Simulation summary

crystal	symmetry	measured	method	shear modulus G [GPa]	Young modulus [GPa]
CdMg<sub>23</sub>Sr<sub>6</sub>	Fm-3m	-	r2SCAN	19	47
PdCu<sub>2</sub>O<sub>3</sub>	P4<sub>2</sub>/mmc	-	r2SCAN+U	27	76
RhNi<sub>2</sub>Mn<sub>3</sub>	P-3m1	-	r2SCAN	94	239
MoTi<sub>3</sub>N<sub>4</sub>	Pm-3m	-	r2SCAN	167	425
arsenolite (As4O6)	Fd-3m	As4O6 (amorphous): shear modulus = 4.5 GPa, Young's modulus = 11.9 GPa	r2SCAN+rVV10	11	27
Sn<sub>2</sub>SrSb<sub>2</sub>	R-3m	-	r2SCAN+rVV10	29	70
LiTiAl2	I4/mmm	-	r2SCAN	28	74
VTiGeSi<sub>3</sub>	P3<sub>1</sub>12	-	r2SCAN	138	322
Ga<sub>2</sub>MgGe<sub>2</sub>	P-3m1	-	r2SCAN+rVV10	14	38
AlSb	Pbam	AlSb (F-43m): shear modulus = 31.9 GPa, Young's modulus = 83 GPa (polycrystal, 298 K)	r2SCAN+rVV10	27	69
BiSnRb	I-42d	-	r2SCAN	8	21
TaNb5AlSn	Pmm2	-	r2SCAN	43	120
AgRuO4	I41/a	-	r2SCAN	19	52
Ti<sub>3</sub>InN<sub>2</sub>	P6<sub>3</sub>/mmc	-	r2SCAN	119	292
Ba2SrAu2Al2O5	P1	-	r2SCAN	36	93
Sn<sub>2</sub>Mn	I4/mcm	-	r2SCAN	41	99
SnRa	Cmcm	-	r2SCAN	16	39
TlAuGeTe3	P4/mcc	-	r2SCAN	8	20
ZrScN<sub>2</sub>	P4/nmm	-	r2SCAN	176	424
Ti<sub>2</sub>ScB<sub>6</sub>	P6/mmm	-	r2SCAN	252	558
ReMo<sub>3</sub>C<sub>4</sub>	P-6m2	-	r2SCAN	282	679
MnFeO2	P-4m2	-	r2SCAN+U	26	74
HfBiPbO<sub>4</sub>Cl	P2<sub>1</sub>/c	-	r2SCAN+rVV10	36	90
Li10Bi4Te3	P4/mmm	-	r2SCAN+rVV10	14	36